Computed values

## CdHgS2 in R3m
PBE results
shear modulus (Hill average): 16.62 GPa
Young's modulus (Hill average): 45.08 GPa
elastic constant C11: 80.62 GPa
elastic constant C12: 41.32 GPa
elastic constant C13: 35.58 GPa
elastic constant C33: 84.22 GPa

## tetragonal SrC2 in I4/mmm, +1% uniaxial strain along [001]
PBE results
mean transverse strain: -0.147 %

## Heusler FeCo2In in Fm-3m, +2% uniaxial strain along [111], other dimensions held
PBEsol results
remark: doubtful
density of states within about 0.2 eV of the Fermi level: 0.352 states/eV per atom
spin polarisation near the Fermi level: 19.75 %

## tetragonal ZnCd₄O₅ in I4/mmm
PBE results
formation energy: -1.01 eV per atom

## Mg2SiO4 in P-3m1, started as C2/m
PBE+D4 results
remark: doubtful: it includes the strain energy of another functional's geometry
formation energy: -2.57 eV per atom
expt.: Mg2SiO4 (forsterite, Pnma): formation enthalpy = -512.9 kcal/mol, or -3.177 eV/atom (298 K)

## monoclinic Sn₂GeGa in Cm
PBEsol results
formation energy: 0.04 eV per atom

## rhombohedral Ga₂InScO₆ in R3
PBEsol results
lowest optical phonon at the zone centre (negative if imaginary): 148.6 cm⁻¹
mean electronic relative permittivity: 4.656
long-wavelength refractive index (mean over directions): 2.158
birefringence (extraordinary less ordinary index): -0.044

## tetragonal Ba₈Sb₄OH₂ in I4/mmm, biaxially strained by -1.2% in the (001) plane
PBEsol results
mean electron effective mass: 0.15 electron masses

## InScN2 in P3m1, at 6 GPa
HSE06 results
computed band gap: 2.55 eV

## tetragonal CdTl₂GeTe₄ in I-42m, uniaxial ε_[001] = +2%, ε⊥ = 0
PBE results
lowest optical phonon at the zone centre (negative if imaginary): 18.44 cm⁻¹

## CdHgSSe in P3m1, +1.6% uniaxial strain along [0001], other dimensions held
MACE-MPA-0 (machine-learned potential) results
energy relative to the unstrained cell: 1.790 meV/atom
uniaxial stress, positive in tension: 1.244 GPa

## rhombohedral ZnCsAs₃O₆ in R3
MACE-MPA-0 (machine-learned potential) results
elastic constant C11: 5.35 GPa
elastic constant C12: 7.91 GPa
elastic constant C13: 3.34 GPa
elastic constant C33: 73.74 GPa
elastic constant C44: 3.90 GPa

## rutile TiO₂, uniaxial ε_[001] = +2%, ε⊥ = 0
MACE-MPA-0 (machine-learned potential) results
lowest optical phonon at the zone centre (negative if imaginary): -174.6 cm⁻¹

## TiSiC2 in P63mc, on the lattice of HfSiC2
PBEsol results
remark: doubtful
static dielectric constant: 25.7

## monoclinic InSc₆YN₈ in C2/m
PET-OMat-S (machine-learned potential) results
bulk modulus: 184 GPa

## cubic V₈Ni₃Co in Pm-3m
AM05 results
net magnetic moment: 0.01 μB per atom

## rhombohedral Ga₂Sc₅N₇ in R-3m
PBE results
mean electron effective mass: 0.38 electron masses

## Pt3In2 in P63/mmc
LDA results
computed band gap: 0.00 eV
expt.: band gap = 0 eV (a metal, no gap)

## FeCu3 in P4/mmm
PET-OMat-S (machine-learned potential) results
formation energy: 0.08 eV per atom

## trigonal AlGa₂N₃ in P3m1, biaxially strained by +3% in the (0001) plane
PBEsol results
lowest optical phonon at the zone centre (negative if imaginary): 125.4 cm⁻¹

## rhombohedral Mg₂CaBa₃B₃O₉F₃ in R3
SevenNet-0 (machine-learned potential) results
bulk modulus: 74 GPa

## matlockite-type BaFBr in P4/nmm
PBEsol results
computed band gap: 4.69 eV
expt.: optical gap = 7.6 eV (excitation spectrum threshold)

## CsCl-type AlRu, -1.2% [001] uniaxial strain
LDA+SOC results
computed band gap: 0.00 eV
expt.: unstrained AlRu (Pm-3m): band gap = 0 eV (metallic, no gap)

## Gd2Zr3Ge3 in Amm2
PBE+U results
formation energy: -0.73 eV per atom

## trigonal Al₂PSb in P3m1
HSE06 results
computed band gap: 1.04 eV

## V in Im-3m
PBE results
density of states within about 0.2 eV of the Fermi level: 1.707 states/eV per atom
mean Fermi velocity: 4.086 10⁵ m/s

## BiSbTe3, sheet, +3.2% biaxial strain in its plane
PBEsol results
electron affinity: 4.88 eV

## hexagonal Pd₂Ge in P6₃/mmc
PET-OMat-S (machine-learned potential) results
volume: 15.3 Å³ per atom

## InGa2ScN4 in P3m1
PBEsol results
computed band gap: 1.12 eV

## rhombohedral Zn₁₇Gd₂ in R-3m
PBEsol results
net magnetic moment: 0.74 μB per atom

## hexagonal MoBr₃ in P6₃/mcm, biaxially strained by +0.8% in the (10-10) plane
PBE+D3(BJ) results
density of states within about 0.2 eV of the Fermi level: 0.139 states/eV per atom
spin polarisation near the Fermi level: 27.79 %
largest spin moment on one atom: 1.765 μB
energy relative to the unstrained cell: 0.518 meV/atom
mean in-plane stress, positive in tension: 0.464 GPa

## monoclinic Zn₂CdSSe₂ in Cm, +0.5% [100] uniaxial strain
HSE06@PBE results
computed smallest direct gap: 1.851 eV